NaO (space group P4/mbm) by a learned potential, on a structure that the potential relaxed and DFT didn't → volume by a learned potential, on a structure that it relaxed and DFT didn't 13.21 Å³ per atom, formation energy by a learned potential, on a structure that it relaxed and DFT didn't -1.222 eV per atom, energy above rivals by a learned potential, on a structure that it relaxed and DFT didn't 64 meV per atom [expt.: Na2O2 (P-62m): formation enthalpy = -504.6 kJ/mol (298 K); NaO (P-62m): volume = 12.40 Å³/atom (diffraction)]
Au2 O1 Rb4 (space group I4/mmm, No. 139) by HSE → computed band gap 1.30 eV
Br1 Tl1 (space group I41md, No. 109) by rev-vdW-DF2 → magnetic moment 0.00 μB/atom
Ag2 Fe1 O6 Te1 (space group P1, No. 1) by r²SCAN → largest atomic moment 3.21 μB, magnetisation 0.00 T, lead of parallel spins over the best other order -12 meV per magnetic atom
Cu3 Fe1 K2 S4 (space group P42/nnm, No. 134) by r²SCAN → computed band gap 0.97 eV
Cr1 Fe3 O6 (space group Pna21, No. 33) by r²SCAN+U (remark: the magnetic order is undecided) → largest atomic moment 3.87 μB, magnetisation 0.00 T, lead of parallel spins over the best other order -188 meV per magnetic atom
ordered Se3Br1.5Cl0.5 (space group P1, No. 1), gap: HSE06, wavelength: 589, thickness: 500 by r²SCAN+D4 with independent particles and HSE06's gap, at long wavelengths → long-wave refractive index by independent particles 2.95, long-wave birefringence by independent particles 0.563
Cu5 Gd4 Zn3 (space group Pm, No. 6) by GGA-PBE → largest atomic moment 6.99 μB, magnetisation 0.00 T, size of the spin polarisation at Fermi level 0.0 %, lead of parallel spins over the best other order -13 meV per magnetic atom
Co3 Y1 Zn2 (space group P6/mmm, No. 191) by GGA-PBE → density 7.39 g/cm³, energy above competing phases 57 meV/atom, cohesive energy 3.74 eV/atom, states at Fermi level 0.79 per eV per atom
Mn1 O4 Ta1 (space group P2/c, No. 13) by derived from a Pourbaix diagram (r²SCAN+U, with tabulated energies of ions and oxides) → largest driving force per Mn atom to decompose in water at pH 0 from 1.23 to 1.8 V 1.47 eV
InPaF6 (space group P-6) by r²SCAN → volume 18.8 Å³/atom
Ba1 Cu1 O2 (space group Cmcm, No. 63) by r²SCAN+rVV10 → largest atomic moment 0.56 μB, magnetisation 0.00 T, lead of parallel spins over the best other order -6.1 meV per magnetic atom
Ag1 K1 O2 Pd1 (space group Cmcm, No. 63) by PBEsol, on the structure from HSE06 → electronic permittivity in PBEsol 6.14
La6UO12 (space group R-3) by r²SCAN → density 6.62 g/cm³, energy above competing phases -54 meV/atom, cohesive energy 7.06 eV/atom
Re3 W1 Zr2 (space group P63/mmc, No. 194) by GGA-PBE → shear modulus 64.2 GPa, Young's modulus 177 GPa
zircon-type ScVO4 (space group I41/amd, No. 141), temperature: 1200 by PET-MAD corrected by r²SCAN → difference between the largest and the smallest expansion along the cell's axes, from 300 K to 1200 K, in dynamics under a potential corrected by DFT 7.4 10⁻⁶/K, size of the mean linear thermal expansion from 300 to 1200 K 8.6 10⁻⁶/K
Gd2FeC2Br (space group Amm2) by GGA-PBE → largest atomic moment 6.83 μB, magnetisation 0.00 T, size of the spin polarisation at Fermi level 0.0 %, lead of parallel spins over the best other order -27 meV per magnetic atom
Cl1 Na1 O4 (space group F-43m, No. 216) by GGA-PBE → density 1.97 g/cm³, cohesive energy 2.95 eV/atom [expt.: Cl1 Na1 O4 (Cmcm): cohesive energy = 2.818 eV per atom; Cl1 Na1 O4 (orthorhombic, Cmcm): density = 2.5 g/cm³ (single crystal)]
PbBiO2I (space group C2/m) by HSE → volume 22.8 Å³/atom
Ga1 Ge2 Ir1 Ru1 (space group P-4c2, No. 116) by r²SCAN → density 10.98 g/cm³, energy above competing phases 24 meV/atom, cohesive energy 5.17 eV/atom
Ag1 F6 Pb1 (space group P-1, No. 2) by HSE → computed band gap 2.68 eV
Co4 Ni1 Sc2 Zn3 (space group R-3m, No. 166) by r²SCAN → computed band gap 0.00 eV
MnCl (space group P-3m1) by r²SCAN+rVV10 → formation energy -0.99 eV/atom
Co1 La4 Li1 O8 (space group Cmmm, No. 65) by GGA-PBE → computed band gap 0.91 eV
Ba4 O9 Ta2 (space group P-3m1, No. 164) by HSE → computed least direct gap 4.95 eV
Ga2 S1 Se2 (space group Imm2, No. 44) by r²SCAN+D4 → density 4.61 g/cm³, energy above competing phases 7 meV/atom
F7 Lu2 Rb1 (space group Cmmm, No. 65) by r²SCAN+rVV10 → density 5.86 g/cm³, energy above competing phases 33 meV/atom, cohesive energy 5.79 eV/atom
Ge1 O6 Th1 Ti1 (space group Cm, No. 8) by HSE → computed least direct gap 5.07 eV
F5 Sb1 Tl2 (space group Cm, No. 8) by PBE0 → magnetic moment 0.00 μB/atom
La3HfSb5 (space group P-31m) by r²SCAN+rVV10 → magnetic moment 0.00 μB/atom
Ag1 I2 O6 (space group P21, No. 4) by r²SCAN+rVV10 → formation energy -0.30 eV/atom
Cs1 I1 O4 (space group Pnma, No. 62) by r²SCAN → density 4.22 g/cm³, energy above competing phases 108 meV/atom, cohesive energy 2.96 eV/atom [expt.: density = 4.26 g/cm³]